Computed values

orthorhombic Sn (space group Fmmm, #69) by rev-vdW-DF2 => average volume per atom 27.5 Å^3/atom; vs measured: Sn (I41/amd): volume 27.05 Å³/atom (diffraction)
PbZnSSe (space group P4/mmm), at 6 GPa by DFT (PBEsol) => average volume per atom 20.7 Å^3/atom
Cd3SSeTe (space group P3m1) by SevenNet-0 (machine-learned potential) => average volume per atom 30.7 Å^3/atom
monoclinic Ag-Cu-Al-Sn compound Ag$_3$Cu$_3$AlSn (space group Pm, #6), +1.2% biaxial strain in the (001) plane by DFT (r2SCAN) => average volume per atom 15.6 Å^3/atom
rhombohedral ordered Al$_{0.75}$Ga$_{0.25}$H$_3$ (space group R$\bar{3}$m, #166) by DFT (LDA) => average volume per atom 11.2 Å^3/atom
cubic Y-Hg compound YHg (space group Pm$\bar{3}$m, #221), -1% biaxial strain in the (001) plane by vdW-DF-cx => average volume per atom 24.1 Å^3/atom; vs measured: unstrained YHg (Pm-3m): volume 24.92 Å³/atom (diffraction)
bridgmanite (MgSiO$_3$), +0.75% uniaxial strain along [100] by PET-MAD-S 1.6 (machine-learned potential) => average volume per atom 8.2 Å^3/atom; vs measured: unstrained MgSiO3 (Pnma): volume 8.12 Å³/atom (diffraction)
TiO$_2$-II (space group Pbcn, #60), -3% uniaxial strain along [010] by SevenNet-0 (machine-learned potential) => average volume per atom 10.4 Å^3/atom; vs measured: unstrained TiO2 (P42/mnm): volume 10.38 Å³/atom (diffraction)
1T-TiSe$_2$, +1.6% biaxial strain in the (0001) plane by rev-vdW-DF2 => average volume per atom 21.9 Å^3/atom; vs measured: unstrained TiSe2 (P-3m1): volume 21.80 Å³/atom (diffraction)
monoclinic ordered Si$_{2.5}$Ge$_{0.5}$N$_4$ (space group Cc, #9) by DFT (PBEsol) => average volume per atom 10.9 Å^3/atom
hexagonal tungsten nitride (WN) (space group P6$_3$/mmc, #194) by DFT (PBEsol) => average volume per atom 9.9 Å^3/atom; vs measured: WN (P-6m2): volume 10.23 Å³/atom (diffraction)
monoclinic ordered Al$_{0.5}$Ga$_{0.5}$P$_{0.5}$As$_{0.25}$Sb$_{0.25}$ (space group Cm, #8), -1.5% biaxial strain in the (100) plane by GFN1-xTB (tight binding) => average volume per atom 22.7 Å^3/atom
tetragonal ordered Mg$_{0.5}$Zn$_{0.5}$O (space group P$\bar{4}$m2, #115), +1.2% biaxial strain in the (100) plane by rigid-ion Morse (force field) => average volume per atom 12.0 Å^3/atom
Ba3Mo2O7 (space group I4/mmm), -1% biaxial strain in the (110) plane by vdW-DF-cx => average volume per atom 14.3 Å^3/atom
GeTiO4 (space group Cmmm) by DFT (PBEsol) => average volume per atom 10.0 Å^3/atom
Si7C3 (space group R3m) by DFT (PBE) => average volume per atom 13.5 Å^3/atom